Computed values

Formula; Space group; Case; Theory; Remark; Highest-frequency Γ mode without LO–TO splitting [cm-1]; expt.
scheelite CaWO4; -; under +2.25% shear between [110] and [001]; DFT-HSE06; without LO-TO splitting; 949; unstrained CaWO4 (scheelite, I41/a): highest zone-centre phonon = 912 cm⁻¹ (quoted from earlier observation)
SnGe3S2Se2; R3m; -; DFT-PBEsol; without LO-TO splitting; 249; -
Sc4NbTe4; C2/m; -; PET-MAD-S 1.6 (machine-learned potential); without LO-TO splitting; 241; -
V2MoCu; Fm-3m; -; PET-OMat-S (machine-learned potential); without LO-TO splitting; 252; -
Cd2HfSnO6; R3; +3% (0001) biaxial strain; DFT-r2SCAN; without LO-TO splitting; 714; -
AgAuS; P21/m; -2% biaxial strain in the (100) plane; r²SCAN+D3(BJ); without LO-TO splitting; 322; -
Pd5Hg; Cmmm; -; DFT-PBEsol; without LO-TO splitting; 207; -
HfNb2C2; Immm; -; DFT-HSE06; without LO-TO splitting; 657; -
CaTiO3; R-3; -; DFT-r2SCAN; without LO-TO splitting; 705; -
KLaGe2O6; Imm2; -; MACE-MPA-0 (machine-learned potential); without LO-TO splitting; 698; -
TaRh2; Cmmm; -; PET-OMat-S (machine-learned potential); without LO-TO splitting; 222; -
Y6Al2O; Fm-3m; -; PET-OMAD-S (machine-learned potential); without LO-TO splitting; 376; -
Ca3Sb2S4Te2; R-3m; -; r²SCAN+rVV10; without LO-TO splitting; 317; -
ScIn2S4Br; C2/m; -; DFT-PBEsol; without LO-TO splitting; 307; -
Ga4Al4TeSe7; P3m1; +2% strain applied along the [11-20] axis; PET-MAD-S 1.6+D3(BJ) (machine-learned potential); without LO-TO splitting; 439; -
Ca2PdAu; Fm-3m; +1% (110) biaxial strain; SOGGA; without LO-TO splitting; 219; -